formula, symmetry, case, functional, remark, result, expt.
LaMnIn5, P4/mmm, (100) plane strained biaxially by -0.5%, GGA-PBEsol, -, lattice constant c 7.564 Å; density 7.759 g/cm³; mean distance to the nearest neighbour 2.903 Å; shortest distance from Mn to its first shell of neighbours 2.746 Å; longest distance from Mn to its first shell of neighbours 2.761 Å; strain normal to the (100) plane 0.313 %, -
Au5Li4, I4/mmm, -, r²SCAN, doubtful, lattice constant c 4.063 Å; mean distance to the nearest neighbour 2.664 Å, -
CoPt2Ni9, P4/mmm, +0.8% uniaxial strain parallel to [100], r²SCAN, -, lattice constant c 10.59 Å; density 11.75 g/cm³; mean distance to the nearest neighbour 2.495 Å; shortest distance from Pt to its first shell of neighbours 2.552 Å; longest distance from Pt to its first shell of neighbours 2.579 Å; mean transverse strain -0.288 %, -
Mg4RhPd2Ag, R-3m, +1.5% biaxial strain in the (11-20) plane, r²SCAN, -, lattice constant c 22.28 Å; density 6.686 g/cm³; mean distance to the nearest neighbour 2.703 Å; shortest distance from Ag to its first shell of neighbours 2.773 Å; longest distance from Ag to its first shell of neighbours 3.209 Å; strain normal to the (11-20) plane -1.257 %, -
PdTe2, P-3m1, +1.5% biaxial strain in the (10-10) plane, r²SCAN, -, lattice constant c 5.339 Å; density 7.818 g/cm³; mean distance to the nearest neighbour 2.715 Å; shortest distance from Pd to its first shell of neighbours 2.715 Å; longest distance from Pd to its first shell of neighbours 2.727 Å; strain normal to the (10-10) plane -0.998 %, "unstrained PdTe2 (Cd(OH)2 (C6) type, P-3m1): density = 8.3 g/cm³ (single crystal, X-ray density); unstrained PdTe2 (CdI2 type, P-3m1): a = 4.036, c = 5.128 Å"
Ba2Cu2PAs, P-6m2, (10-10) plane strained biaxially by -1.5%, r²SCAN, -, lattice constant c 9.079 Å; density 5.920 g/cm³; mean distance to the nearest neighbour 2.731 Å; shortest distance from P to its first shell of neighbours 2.433 Å; longest distance from P to its first shell of neighbours 2.505 Å; strain normal to the (10-10) plane 0.909 %, -
Au4B, R-3m, (0001) plane strained biaxially by -1.6%, r²SCAN, doubtful, lattice constant c 15.68 Å, -
SrMg2Hg2, I4/mmm, +1.6% biaxial strain in the (100) plane, r²SCAN, -, lattice constant c 13.01 Å; density 6.767 g/cm³; mean distance to the nearest neighbour 2.996 Å; shortest distance from Sr to its first shell of neighbours 3.505 Å; longest distance from Sr to its first shell of neighbours 4.026 Å, -
Ga2S2Te, I41md, -0.5% uniaxial strain parallel to [100], HSE, -, lattice constant c 10.28 Å; density 4.214 g/cm³, -
Ta2Si, I4/mcm, +0.8% uniaxial strain along [100], r²SCAN, -, lattice constant c 5.035 Å; density 13.44 g/cm³; mean distance to the nearest neighbour 2.595 Å; shortest distance from Ta to its first shell of neighbours 2.634 Å; longest distance from Ta to its first shell of neighbours 3.291 Å; mean transverse strain -0.252 %, "unstrained Ta2Si (C16, I4/mcm): density = 13.5 g/cm³ (calculated from lattice constants); unstrained Ta2Si (tetragonal, I4/mcm): c = 5 Å"
Mg2SeS, P-4m2, -1% uniaxial strain parallel to [100], HSE, -, lattice constant c 5.835 Å; density 2.728 g/cm³; mean distance to the nearest neighbour 2.487 Å; shortest distance from Se to its first shell of neighbours 2.551 Å; longest distance from Se to its first shell of neighbours 2.554 Å; mean transverse strain 0.333 %, -
TiAl3-type Pd3In, I4/mmm, +3% uniaxial strain along [100], r²SCAN, -, lattice constant c 7.365 Å; density 11.14 g/cm³; mean distance to the nearest neighbour 2.765 Å; shortest distance from Pd to its first shell of neighbours 2.763 Å; longest distance from Pd to its first shell of neighbours 2.965 Å; mean transverse strain -1.119 %, "unstrained Pd3In (I4/mmm): a = 4.1, c = 7.476 Å"
2Ha-tantalum diselenide, -, +2.4% uniaxial strain parallel to [1-100], r2SCAN+D3(BJ), -, lattice constant c 12.95 Å; density 8.311 g/cm³; mean distance to the nearest neighbour 2.591 Å; shortest distance from Se to its first shell of neighbours 2.591 Å; longest distance from Se to its first shell of neighbours 2.614 Å; mean transverse strain -0.482 %, "unstrained TaSe2 (2H hexagonal, P63/mmc): c = 12.7 Å (300 K); unstrained TaSe2 (2H, P63/mmc): density = 8.66 g/cm³"
HgMg4Se2Te3, R3m, +0.8% uniaxial strain parallel to [11-20], r²SCAN, -, lattice constant c 54.35 Å; density 4.473 g/cm³; mean distance to the nearest neighbour 2.698 Å; shortest distance from Hg to its first shell of neighbours 2.683 Å; longest distance from Hg to its first shell of neighbours 2.800 Å; mean transverse strain -0.269 %, -
Cr3GaC2, P63/mmc, +1% uniaxial strain parallel to [11-20], GGA-PBEsol, -, lattice constant c 16.93 Å; density 6.858 g/cm³; mean distance to the nearest neighbour 2.056 Å; shortest distance from C to its first shell of neighbours 1.913 Å; longest distance from C to its first shell of neighbours 2.047 Å; mean transverse strain -0.266 %, -
La2Y3LuO9, P3m1, (10-10) plane strained biaxially by -1.6%, HSE, -, lattice constant c 17.51 Å; density 6.739 g/cm³; mean distance to the nearest neighbour 2.295 Å; shortest distance from O to its first shell of neighbours 2.209 Å; longest distance from O to its first shell of neighbours 3.182 Å; strain normal to the (10-10) plane 2.430 %, -
Ti2Sn, P63/mmc, (10-10) plane strained biaxially by +2.4%, r²SCAN, -, lattice constant c 5.756 Å; density 6.335 g/cm³; mean distance to the nearest neighbour 2.777 Å; shortest distance from Sn to its first shell of neighbours 2.727 Å; longest distance from Sn to its first shell of neighbours 3.123 Å; strain normal to the (10-10) plane -1.545 %, "unstrained Ti2Sn (Ni2In type, P63/mmc): a = 4.653, c = 5.7 Å"
AgCu5P, P4/mmm, +2.4% biaxial strain in the (100) plane, r²SCAN, -, lattice constant c 6.361 Å; density 8.044 g/cm³; mean distance to the nearest neighbour 2.420 Å; shortest distance from Ag to its first shell of neighbours 2.665 Å; longest distance from Ag to its first shell of neighbours 2.724 Å; strain normal to the (100) plane -2.907 %, -
Ru4CoAu4, I4/mmm, (100) plane strained biaxially by -3.6%, GGA-PBEsol, -, lattice constant c 3.669 Å; density 15.98 g/cm³; mean distance to the nearest neighbour 2.604 Å; shortest distance from Co to its first shell of neighbours 2.687 Å; longest distance from Co to its first shell of neighbours 3.125 Å; strain normal to the (100) plane 5.415 %, -
LiMnAs, P4/nmm, -1% biaxial strain in the (100) plane, GGA-PBEsol, -, lattice constant c 5.978 Å; density 4.611 g/cm³; mean distance to the nearest neighbour 2.497 Å; shortest distance from Mn to its first shell of neighbours 2.456 Å; longest distance from Mn to its first shell of neighbours 2.465 Å; strain normal to the (100) plane 0.526 %, "unstrained LiMnAs (LiMnP type, P4/nmm): density = 4.02 g/cm³ (measured density); unstrained LiMnAs (P4/nmm): a = 4.263, c = 6.179 Å (neutron powder diffraction)"
C7H6N4S, P-1, pressurized to 0.5 GPa, r2SCAN+D3(BJ), doubtful: two programs disagree under rVV10, lattice constant c 11.68 Å, -
AgAuGa2Se4, I-4, +2.25% uniaxial strain parallel to [100], HSE, -, lattice constant c 11.06 Å; density 6.332 g/cm³; mean distance to the nearest neighbour 2.483 Å; shortest distance from Ag to its first shell of neighbours 2.658 Å; longest distance from Ag to its first shell of neighbours 2.659 Å; mean transverse strain -0.893 %, -
chalcopyrite magnesium silicon phosphide, -, +1% uniaxial strain parallel to [100], HSE, -, lattice constant c 10.09 Å; density 2.285 g/cm³; mean distance to the nearest neighbour 2.322 Å; shortest distance from P to its first shell of neighbours 2.247 Å; longest distance from P to its first shell of neighbours 2.249 Å; mean transverse strain -0.379 %, "unstrained MgSiP2 (I-42d): a = 5.721, c = 10.095 Å (diffraction); unstrained MgSiP2 (chalcopyrite, I-42d): density = 2.296 g/cm³ (X-ray)"
BeCd3TeS3, Amm2, -, HSE, doubtful: two programs disagree under PBEsol, lattice constant c 11.71 Å, -